Compound  Space group  Theory  Remark  Highest zone-center phonon [cm⁻¹]  lab value
manganese oxide (MnO2)  No. 84  r2SCAN+U  without LO-TO splitting  800  MnO2 (lambda, delithiated spinel, Fd-3m): highest zone-centre phonon 640 cm⁻¹ (powder, ex situ Raman mapping)
beta-Mn2V2O7  C2/m  r2SCAN+U  has imaginary modes; without LO-TO splitting  877  -
Ge2 S3 Sb1  No. 11  r2SCAN+rVV10  without LO-TO splitting  363  -
trigonal Mg3As2  -  DFT (r2SCAN)  without LO-TO splitting  292  -
Mn2 Ni1 O12 P3  No. 5  r2SCAN+U  without LO-TO splitting  1223  -
Er1 F1 S1  No. 129  DFT (r2SCAN)  without LO-TO splitting  378  -
B1 La3 O9 Te1  No. 173  DFT (r2SCAN)  without LO-TO splitting  1302  -
gallium vanadium oxide (GaVO3)  No. 194  r2SCAN+U  without LO-TO splitting  678  -
F1 Mn1 P1  No. 2  DFT (r2SCAN)  without LO-TO splitting  422  -
alpha-B  -  DFT (r2SCAN)  without LO-TO splitting  1190  -
orthorhombic FeB4  -  DFT (r2SCAN)  without LO-TO splitting  949  -
Er3 F5 O2  No. 62  DFT (r2SCAN)  without LO-TO splitting  614  -
Ag6 Cr1 O8 Si1  No. 141  DFT (r2SCAN)  without LO-TO splitting  926  -
Ag1 O7 S2  No. 2  DFT (r2SCAN)  without LO-TO splitting  1336  -
Ba3 Ge1 S5  No. 140  r2SCAN+rVV10  without LO-TO splitting  421  -
strontium cobalt ruthenium oxide (Sr3CoRuO6)  No. 15  r2SCAN+U  without LO-TO splitting  657  -
MAX-phase Ta2GaC  -  DFT (r2SCAN)  without LO-TO splitting  668  -
LiOsO3  R-3c  DFT (r2SCAN)  has imaginary modes; without LO-TO splitting  780  -
anti-CdI2-type Ti2O  -  DFT (r2SCAN)  without LO-TO splitting  498  -
BaCaGaF7  P2/c  DFT (r2SCAN)  without LO-TO splitting  583  -
rhombohedral NaAsF6  R-3  DFT (r2SCAN)  without LO-TO splitting  685  -
barium iron tungsten oxide (Ba3Fe2WO9)  No. 164  r2SCAN+U  without LO-TO splitting  797  -
Bi8Se7  P-3m1  r2SCAN+rVV10  without LO-TO splitting  172  -
2H-MoSe2  No. 194  r2SCAN+rVV10  without LO-TO splitting  356  MoSe2 (bilayer, P63/mmc): highest zone-centre phonon 354 cm⁻¹ (few layers, 2 layers, 4 K, near-resonant Raman)
HfPN3  C2/c  DFT (r2SCAN)  without LO-TO splitting  1108  -
lanthanum iridium oxide (LaIrO3)  No. 62  DFT (r2SCAN)  without LO-TO splitting  627  -
Mg(ClO4)2·2H2O  C2/m  r2SCAN+rVV10  has imaginary modes; without LO-TO splitting  3798  -
C16H6O8Pb2  No. 12  r2SCAN+rVV10  without LO-TO splitting  3220  -
barium europium tantalum oxide (Ba3EuTa2O9)  No. 164  DFT (r2SCAN)  has imaginary modes; without LO-TO splitting  782  -
Ni(NO3)2·2H2O  No. 14  r2SCAN+U+rVV10  without LO-TO splitting  3670  -
cesium beryllium chromium sulfide (Cs2BeCrS4)  No. 70  r2SCAN+rVV10  without LO-TO splitting  550  -
F5 O1 Ti1 Tl3  No. 1  DFT (r2SCAN)  has imaginary modes; without LO-TO splitting  781  -